crystal, symmetry, system, theory, remark, result, experiment
Ga3P3H2, R3m, "sheet, 1 layer", r²SCAN+rVV10, doubtful, E_vac − E_CBM 1.9 eV, -
ScAuGe(11-20), "P6_3mc, hexagonal", film thickness 6.5 Å, SevenNet-0 (machine-learned potential), -, surface energy σ 0.9 J/m2, -
ThCr2Si2-type BaPd2As2, I4/mmm, -, LDA+SOC, -, electronic DOS in a window of about ±0.2 eV centered on the Fermi energy 0.437 states/eV per atom, -
rock-salt SrTe, Fm-3m, "(110) surface, 11.7 Å film", DFT (PBE), -, computed minimum direct energy gap 1.407 eV, bulk SrTe (Fm-3m): smallest direct gap 3.6 eV (optical spectroscopy)